Simulation summary

VMoCo₈ (space group P4/m) by AM05 (remark: doubtful: it includes the strain energy of another functional's geometry) → formation enthalpy 0.01 eV/atom
Sn₆S₂SeTe₃ (space group Pmmm) by PET-OMAD-S (machine-learned potential) (remark: without LO-TO splitting) → top zone-centre optical mode 164 1/cm
Mg₃Zn₃Se₄Te₂ (space group P3m1) by TM → direction-averaged hole mass m_h (harmonic mean) 0.331 m_0
CaMn2P2 (space group I4/mmm), +0.5% biaxial strain in the (001) plane by TM → average DOS within approximately ±0.2 eV of the Fermi level 0.646 states/eV per atom, spin polarisation of the electronic states near the Fermi level -47.35 %, largest local spin magnetic moment μ_spin 1.227 μB [expt.: CaMn2P2 (P-3m1): ordered moment = 4.2 μB (for Mn, give or take 0.5, at a low temperature, by neutron diffraction, on a single crystal)]
In5N2P3 (space group Imm2) by HSE06 → calculated band gap 0.00 eV
WC₂ (space group R3̄m) by HSE03 → average DOS within approximately ±0.2 eV of the Fermi level 0.230 states/eV per atom, ⟨v_F⟩ 10.39 10⁵ m/s, arithmetic mean of the Voigt and Reuss shear moduli 173.5 GPa, aggregate Young's modulus Y (VRH) 456.5 GPa, second-order elastic constant C11 825.7 GPa, second-order elastic constant C12 165.6 GPa
CoPSe₄ (space group C2/m) by HSE06 → calculated band gap 0.37 eV
Hf₄Fe₃Pt (space group Pmmm), NM calculation by PBEsol → mean atomic volume 15.8 Å³ per atom
Ti₂CoPd₂Si₄ (space group P3̄m1) by r2SCAN → lattice parameter along the a axis 4.025 Å, lattice parameter c 9.884 Å, D_calc 5.746 g/cm3, average nearest-neighbor distance 2.413 Å, shortest Ti nearest-neighbour distance 2.343 Å, distance from titanium to the furthest atom in its first coordination sphere 2.518 Å
MoFeIrSn (space group R3m) by r2SCAN → net magnetic moment μ 0.00 μB per atom
BaSc₂HfO₆ (space group P4/mmm) by MACE-MPA-0 (machine-learned potential) (remark: without LO-TO splitting) → top zone-centre optical mode 848 1/cm
ZnSnCl₆ (space group R3̄) by PBEsol → mean atomic volume 22.7 Å³ per atom